Crystal & Symmetry & Case & observed & Method & Remark & Result \\
\hline
CsSnBi & P63mc & - & - & r2SCAN & - & cell parameter a 4.622 Å; c lattice constant 14.30 Å; density 5.782 g/cm³; average nearest-neighbor distance ⟨d$_{NN}$⟩ 3.311 Å; minimum nearest-neighbour distance 3.024 Å \\
BaSr2S3 & P-3m1 & neutral Ba vacancy, 24-atom cell & - & r2SCAN+D4 & doubtful: the moment doesn't fit the electron count, so bands are partly filled on this k-mesh & total spin moment per cell 1.758 μB; largest on-site spin moment 0.139 μB \\
ordered Zr$_{1.25}$Ti$_{0.75}$O & Cm & - & - & r2SCAN & - & ΔH$_f$ -1.92 eV per atom \\
Ga1 Mn1 Ni1 Pd1(100) slab & I$\bar{4}$m2 & slab thickness = 9.5 Å & - & HISS & - & DOS near E$_F$ (about ±0.2 eV) 0.316 states/eV per atom; DOS spin polarization near E$_F$ -4.00 %; largest on-site spin moment 4.612 μB \\
Ga2 Pd2 Y1 Zn1(11$\bar{2}$0) slab & P$\bar{3}$m1 & slab thickness = 6.4 Å & - & PBEsol & - & work function 4.35 eV \\
Al1 Co1 Mn2 & F$\bar{4}$3m & $\mathrm{As_{Co}}$, 1-in-8 replacement & - & PBEsol & doubtful & total spin moment per cell 16 μB; largest on-site spin moment 2.478 μB \\
Co2 Rb2 Rh1 S4(110) slab & Fmmm & slab thickness = 9.8 Å & - & LDA & - & E$_{vac}$ − E$_{VBM}$ 3.42 eV \\
Ga1 N2 Si1 V4 & P$\bar{6}$m2 & $\mathrm{Mn_{V}}$ (site 1 of 2), 1-in-16 replacement & - & r2SCAN & doubtful & DOS near E$_F$ (about ±0.4 eV) 0.674 states/eV per atom; DOS spin polarization near E$_F$ -12.83 % \\
C1 La1 Si2 V2 & P4/mmm & neutral $\mathrm{Si_{i}}$, 24-atom supercell & - & PBEsol & - & DOS near E$_F$ (about ±0.4 eV) 0.646 states/eV per atom \\
Ba2 P1 & Cmce & $\mathrm{Cs_{Ba}}$, 1-in-16 replacement & - & HSE06 & - & substitutional energy 1.23 eV \\
As4 K7 Nb1 & Pmn2$_1$ & neutral $\mathrm{Va_{K}}$ (9-fold site), 24-atom supercell & undoped As4 K7 Nb1 (Pmn21): band gap = 1.8 eV & HSE06 & - & theoretical largest E$_g$ near the Fermi energy 1.280 eV; theoretical energy gap between occupied and unoccupied states 0.250 eV; total spin moment per cell 1 μB; largest on-site spin moment 0.199 μB \\
Bi2 Mn1 Te4 & P$\bar{1}$ & neutral $\mathrm{Va_{Mn}}$ (site 2 of 2), 28-atom supercell, referenced to the pure elements & - & MACE-MPA-0 (machine-learned potential) & not the ground state & formation energy 0.43 eV \\